Simulation summary

Compound & Space group & Theory & Formation energy [eV/atom] & experiment \\
\hline
geikielite (MgTiO3) & - & RPBE & -2.78 & formation enthalpy -1570 kJ/mol, or -3.26 eV/atom (298 K, Kubaschewski's thermochemical tables) \\
Li2SiO3 & Cmc21 & HSE06+D3 & -2.72 & formation enthalpy -1649.5 kJ/mol (orthorhombic, 298.15 K) \\